Calculated properties

Task: estimate the LDA result for YMoC<sub>2</sub> [No. 194].
Answer: calculated E<sub>g</sub> 0.00 eV

Q: What does WC give for Pd2Tl3 [P-3m1]?
A: The calculated E<sub>g</sub> is 0.00 eV.

Task: estimate the PET-OMat-S (machine-learned potential) result for Cd<sub>7</sub>S<sub>3</sub>SeTe<sub>3</sub> [No. 160].
Answer: lowest zone-center optical phonon frequency (negative if imaginary) 17.08 cm⁻¹

Q: What does PET-OMat-S (machine-learned potential) give for Ir<sub>2</sub>Si [No. 189]?
A: The V/N is 14.3 A^3/atom.

Q: What does GW (G0W0 from r2SCAN) give for BaCaCdSb<sub>2</sub> [No. 36]?
A: The calculated E<sub>g</sub> is 0.97 eV.

Q: What does PET-MAD-S 1.6 (machine-learned potential) give for NaInS<sub>2</sub> [No. 160]?
A: The V/N is 21.4 A^3/atom.
When NaInS2 (R-3m) is measured, the volume is 20.76 Å³/atom (diffraction).

Q: What does PBEsol give for Rh<sub>3</sub>CuAl<sub>4</sub> [No. 123]?
A: The V/N is 13.1 A^3/atom.

Task: estimate the mBEEF result for Al<sub>3</sub>NAs<sub>2</sub> [No. 119] (+1.5% uniaxial deformation along [110]).
Answer: V/N 17.7 A^3/atom

Task: estimate the LDA result for Li<sub>2</sub>TlNO<sub>4</sub> [No. 121] (remark: doubtful).
Answer: hole effective mass (harmonic mean over directions) 0.668 mₑ

Q: What does PBEsol give for Ru<sub>2</sub>NiAl<sub>3</sub> [No. 164] (biaxially strained by +1.5% in the (0001) plane)?
A: The lowest zone-center optical phonon frequency (negative if imaginary) is 178.5 cm⁻¹.

Q: What does mBEEF give for Zr<sub>3</sub>TaNi<sub>2</sub> [No. 42] (remark: doubtful: it includes the strain energy of another functional's geometry)?
A: The formation energy is -0.28 eV/atom.

Task: estimate the r2SCAN result for PtAu<sub>3</sub> [No. 187].
Answer: resistivity–mean free path product in the basal plane 7.949 10⁻¹⁶ Ω m² and (ρλ)_c 12.78 10⁻¹⁶ Ω m²